With B1WC, we obtain for a neutral P-on-Sb antisite (site 1 of 3) in Ga3Al2P2Sb3 (space group Cm) (30-atom cell) a calculated largest energy gap near the Fermi level of 1.384 eV and a calculated energy separation between the highest filled and lowest empty states of 1.384 eV. With MS1, we obtain for Br substituting for S (site 1 of 3) in orpiment (As2S3) (space group P21/c) (1 in 24) a calculated largest energy gap near the Fermi level of 1.432 eV and a calculated energy separation between the highest filled and lowest empty states of 0.000 eV. Experimentally, undoped As2S3 (monoclinic, P21/c) has a band gap of 2.5 eV. Calculations on Zn replacing Cu in spinel GeCu2O4 (site fraction 1/8) with HSE06 hybrid DFT (remark: not the ground state) yield a calculated largest energy gap near the Fermi level of 3.042 eV, a calculated energy separation between the highest filled and lowest empty states of 3.042 eV and a largest local magnetic moment (spin contribution) of 0.766 μB. With HSE06 hybrid DFT, we obtain for GaPb15S8Te8 (space group Cm) a calculated largest energy gap near the Fermi level of 0.254 eV and a calculated energy separation between the highest filled and lowest empty states of 0.000 eV. With HSE06 hybrid DFT, we obtain for I substituting for Te in CuAlSTe (space group Cc) (1 in 10) (remark: doubtful: a missing or small moment may come from starting with too little spin, or none) a calculated largest energy gap near the Fermi level of 2.343 eV and a calculated energy separation between the highest filled and lowest empty states of 0.000 eV. With DFT-LDA, we obtain for a neutral Bi-on-Te antisite (6-fold site) in BiTeO4 (space group Cc) (24-atom host supercell) a calculated largest energy gap near the Fermi level of 1.311 eV and a calculated energy separation between the highest filled and lowest empty states of 0.000 eV. Calculations on Te replacing As in ordered Mg0.5Hg0.5SiAs2 (space group I-4) (site fraction 1/20) with HSE06 hybrid DFT yield a calculated largest energy gap near the Fermi level of 1.341 eV and a calculated energy separation between the highest filled and lowest empty states of 0.000 eV. With HSE06 hybrid DFT, we obtain for Al3Ga3P4As2 (space group P-4m2) a calculated largest energy gap near the Fermi level of 2.094 eV and a calculated energy separation between the highest filled and lowest empty states of 2.094 eV. Calculations on Ba substituting for Cs in Cs2U2O7 (space group C2/m) (16.7% Ba) with HSE06 hybrid DFT yield a calculated largest energy gap near the Fermi level of 1.751 eV, a calculated energy separation between the highest filled and lowest empty states of 0.849 eV, a net spin magnetic moment per cell of 1 μB and a largest local magnetic moment (spin contribution) of 1.028 μB. With HSE06 hybrid DFT, we obtain for Cl replacing As in chalcopyrite cadmium silicon arsenide (space group I-42d) (site fraction 1/16) a calculated largest energy gap near the Fermi level of 0.966 eV and a calculated energy separation between the highest filled and lowest empty states of 0.966 eV. In experiments on undoped CdSiAs2 (chalcopyrite, I-42d), the band gap is 1.55 eV (298 K, direct). Calculations on In replacing Si (site 1 of 3) in ordered Sn0.125Si0.875C (space group Fmm2) (site fraction 1/14) with GGA-PBEsol yield a calculated largest energy gap near the Fermi level of 0.724 eV and a calculated energy separation between the highest filled and lowest empty states of 0.000 eV. With MGGAC, we obtain for B4PAs2Sb (space group Pmm2) a calculated largest energy gap near the Fermi level of 1.072 eV and a calculated energy separation between the highest filled and lowest empty states of 1.072 eV. Calculations on a neutral Mg vacancy (next to 4 S) in Mg3Cd3S5Te (space group Cm) (36-atom cell) with DD-r2SCANH yield a calculated largest energy gap near the Fermi level of 1.953 eV and a largest local magnetic moment (spin contribution) of 0.507 μB. Calculations on a neutral Co vacancy in a sheet of CoFCl (36-atom host supercell) with HISS yield a calculated largest energy gap near the Fermi level of 1.379 eV, a net spin magnetic moment per cell of 33 μB and a largest local magnetic moment (spin contribution) of 3.167 μB. With HISS, we obtain for a neutral S vacancy (next to 2 Mo and 1 W) in a sheet of zirconium tungsten molybdenum sulfide ZrWMoS6 (27-atom host supercell) (remark: doubtful) a calculated largest energy gap near the Fermi level of 0.567 eV. With r2SCAN meta-GGA, we obtain for a neutral Se-on-Te antisite (site 1 of 3) in W2Mo2Se5Te3 (space group Pm) (24-atom cell) a calculated largest energy gap near the Fermi level of 0.948 eV and a calculated energy separation between the highest filled and lowest empty states of 0.948 eV. With r2SCAN meta-GGA, we obtain for Ni substituting for Ta in wolframite-type GaTaO4 (space group P2/c) (1 in 4) a calculated largest energy gap near the Fermi level of 2.364 eV and a calculated energy separation between the highest filled and lowest empty states of 0.000 eV. In experiments on undoped GaTaO4 (P2/c), the band gap is 4.61 eV (powder, diffuse reflectance). Calculations on a neutral Rb interstitial in RbSiH3 (space group P21/m) (30-atom cell) with HSE06 hybrid DFT yield a calculated largest energy gap near the Fermi level of 2.672 eV and a calculated energy separation between the highest filled and lowest empty states of 0.000 eV. Calculations on Pb replacing Ga in ordered In0.5Ga0.5P0.25As0.75 (space group P-4m2) (site fraction 1/8) with EV93 yield a calculated largest energy gap near the Fermi level of 0.294 eV and a calculated energy separation between the highest filled and lowest empty states of 0.000 eV. Calculations on Nb replacing Ag in beta-silver aluminate (site fraction 1/8) with HSE06 hybrid DFT (remark: doubtful: the moment doesn't fit the electron count, so bands are partly filled on this k-mesh) yield a calculated largest energy gap near the Fermi level of 1.719 eV, a calculated energy separation between the highest filled and lowest empty states of 0.000 eV, a net spin magnetic moment per cell of 2.5 μB and a largest local magnetic moment (spin contribution) of 1.494 μB. When undoped AgAlO2 (orthorhombic β, Pna21) is measured, the band gap is 2.95 eV. Calculations on the yttrium niobium oxide Y3NbO7 (space group C222_1) with HSE06 hybrid DFT yield a calculated largest energy gap near the Fermi level of 4.416 eV and a calculated energy separation between the highest filled and lowest empty states of 4.416 eV. With HSE06 hybrid DFT, we obtain for P substituting for O (site 1 of 4) in BaH2Cu3V2O10 (space group C2/m) (1 in 20) (remark: not the ground state; doubtful) a calculated largest energy gap near the Fermi level of 1.250 eV. Calculations on Ti replacing Ga (site 1 of 2) in strontium gallium oxide SrGa4O7 (space group C2/c) (site fraction 1/8) with PBE0 yield a calculated largest energy gap near the Fermi level of 3.283 eV, a calculated energy separation between the highest filled and lowest empty states of 2.190 eV, a net spin magnetic moment per cell of 1 μB and a largest local magnetic moment (spin contribution) of 0.695 μB. Calculations on a neutral Na vacancy (6-fold site) in InNa3P2O8 (space group C2/m) (42-atom host supercell) with HSE06 hybrid DFT yield a calculated largest energy gap near the Fermi level of 5.110 eV, a calculated energy separation between the highest filled and lowest empty states of 0.000 eV, a net spin magnetic moment per cell of 1 μB and a largest local magnetic moment (spin contribution) of 0.112 μB.